Within HSE06, a (11-20) slab of Sc2SbS (space group #160) (7.4 Å film) (remark: doubtful) is found to have a calculated bandgap of 0.23 eV.
Experimentally, bulk Cu2SiS3 (phase not stated) has a band gap of 2.56 eV. The (010) surface of Cu2SiS3 (space group Fdd2) (5.5 Å film) was studied in LDA (remark: doubtful: the result may owe much to the strain of another method's geometry), where its calculated bandgap equals 0.34 eV.
Within PET-OMat-S (machine-learned potential), a Ga_Pt center (next to 3 Se and 3 Te) in Pt5Se6Te4 (space group #164) (1 in 20) (remark: doubtful: it includes the strain energy of another functional's geometry) is found to have a ΔE_sub of 0.41 eV.
Within PBEsol+D3(BJ), a (0 1 0) slab of Cs2PbZn2S4 (space group #12) (8.1 Å film) (remark: doubtful: it includes the strain energy of another functional's geometry) is found to have an E_surf of 0.64 J m-2.
Within r2SCAN, an In_Ti center in TiAl2 (space group #65) (1 in 12) is found to have a N(E) within ~0.4 eV of EF of 0.471 states/eV per atom.
Zr3SOSe3Te (space group #8) was studied in r2SCAN+D3(BJ), where its ρ equals 5.010 g/cc, its mean NN distance equals 2.465 Å, its lattice parameter along the a axis equals 14.52 Å, its b-axis lattice constant equals 3.676 Å, its cell parameter along the c axis equals 9.017 Å and its conventional unit-cell parameter β equals 109.0 degrees.
Experimentally, Y2O3 (Ia-3) has a bulk modulus of 148.9 GPa (polycrystal, 99.7% dense, ultrasonic). Within HISS, Y2O3 (space group #12) is found to have a bulk modulus of 159 GPa.
A N_i⁰ center in SrPtGa (space group #187) (24-atom cell, from the pure elements) was studied in r2SCAN (remark: doubtful), where its ΔEf equals -0.52 eV.
Within MS-PBEl, Pt substituting for Fe in Fe3Sn (space group P63/mmc) (1 in 18) is found to have a N(E) within ~0.4 eV of EF of 0.576 states/eV per atom, a near-EF spin polarization of -14.13 %, a net magnetic moment of the simulation cell (spin only) of 41.48 μ_B and a maximum local spin moment of 2.551 μ_B.
Bi3CuGeSe7 (space group #173) was studied in MACE-MPA-0 (machine-learned potential), where its cell volume per atom equals 27.7 Å^3/atom.
Within MS-PBEl, a (0 1 0) slab of BaCaHgBi2 (space group #36) (9.3 Å film) is found to have an electron affinity (EA) of 1.93 eV.
Within HSEsol, a (1 0 1) slab of W4Rh5Zn (space group #123) (10.9 Å film) is found to have a N(E) within ~0.2 eV of EF of 0.538 states/eV per atom.
Within HSE06, a Pb_As center (4-fold site) in Ca2TiRh4As3 (space group #115) (1 in 9) is found to have a ΔE_sub of 1.89 eV.
The (010) surface of MgBe2Te3 (space group Cc) (12.6 Å film) was studied in HSE06, where its calculated min. direct gap equals 2.944 eV.
A 2D sheet of Ge2PtSe2Te2 (space group #12) (2 layers) was studied in HSE06+D3, where its calculated min. direct gap equals 1.111 eV.
A (0 1 0) slab of Si2GeSn (space group #42) (19.4 Å film, hydrogen-capped) was studied in EV93, where its electron affinity (EA) equals 3.43 eV.
Within BEEF-vdW, Sn substituting for Ge in Zr4RhGe (space group I422) (1 in 4) (remark: doubtful: it includes the strain energy of another functional's geometry) is found to have a ΔE_sub of 1.12 eV.
Within PBEsol, Cs3Li3As2 (space group #166) is found to have a lattice parameter along the a axis of 6.415 Å and a cell parameter along the c axis of 22.23 Å.
TaWSi4 (space group #12) was studied in r2SCAN, where its lattice parameter along the a axis equals 12.56 Å, its b-axis lattice constant equals 3.239 Å and its cell parameter along the c axis equals 8.597 Å.
A H_i⁰ center in Cr4SbSe8 (space group #166) (26-atom cell) was studied in HSE06, where its net magnetic moment of the simulation cell (spin only) equals 23.01 μ_B and its maximum local spin moment equals 3.277 μ_B.
A Na_Sr center in Sr2CeO4 (space group #55) (1 in 8) was studied in PBEsol, where its net magnetic moment of the simulation cell (spin only) equals 0.995 μ_B and its maximum local spin moment equals 0.091 μ_B.
When undoped NiF2 (P42/mnm) is measured, the band gap is 9.0 eV. Within N12, In substituting for Ni in rutile NiF2 (space group P42/mnm) (1 in 8) (remark: doubtful: the moment doesn't fit the electron count, so bands are partly filled on this k-mesh) is found to have a calculated maximum gap around the Fermi energy of 1.082 eV and a calculated energy of the lowest unoccupied state relative to the highest occupied state of 0.000 eV.
The (010) surface of Ga2Ge2O7 (space group C2/m) (12.8 Å film) was studied in HSE06, where its valence band maximum below the vacuum level equals 9.03 eV.
A (0 1 0) slab of K2S2O5 (space group #11) (9.2 Å film) was studied in r2SCAN, where its valence band maximum below the vacuum level equals 5.87 eV.